First-principles data

| Crystal | Space group | System | Method | Remark | Result | expt. |
|---|---|---|---|---|---|---|
| Hf3S5Se | Cm | +0.75% shear strain between [010] and [100] | HLE17 | doubtful | mean electron effective mass 0.69 electron masses | - |
| MoLi2S4 | I-42m | - | r²SCAN+rVV10 | - | volume 24 Å³ per atom | - |
| HfIn2Cl6 | P-3m1 | - | rev-vdW-DF2 | - | formation energy -1.6 eV per atom | - |
| Sn4Pt | Ccce | +1% uniaxial strain along [100] | DFT-HSE06 | - | density of states within about 0.2 eV of the Fermi level 0.235 states/eV per atom; energy relative to the unstrained cell 0.890 meV/atom; uniaxial stress, positive in tension 1.266 GPa | - |
| AlPt2Cr | P4/mmm | - | AM05 | - | net magnetic moment 0.0 μB per atom | - |
| V2Sr3O8 | C2/m | on the lattice of Ca3V2O8 | DFT-HSE06 | - | calculated smallest direct gap 5.528 eV | unstrained V2Sr3O8 (R-3m): band gap 3.45 eV (powder, 295 K, UV-visible diffuse reflectance) |
| InCu2Zr5 | I4/mmm | - | SCAN+rVV10 | doubtful: it includes the strain energy of another functional's geometry | formation energy -0.2 eV per atom | - |
| Ni5MoTaW | Cm | - | DFT-PBEsol | - | density of states within about 0.2 eV of the Fermi level 1.081 states/eV per atom | - |
| NiBa4 | Pm-3m | - | MACE-MPA-0 (machine-learned potential) | - | longitudinal speed of sound in a polycrystal 2.441 km/s; transverse speed of sound in a polycrystal 1.349 km/s; elastic Debye temperature 120.3 K | - |
| Os2B3 | P6_3/mmc | - | DFT-HSE06 | doubtful | elastic constant C13 202.7 GPa | - |
| C5FeS5 | C2/c | - | rev-vdW-DF2 | doubtful: it includes the strain energy of another functional's geometry | formation energy 0.6 eV per atom | - |
| Tl2Ni3SeS | R3m | on the lattice of Pd3Tl2SeS | DFT-PBEsol | - | bulk modulus 23 GPa | - |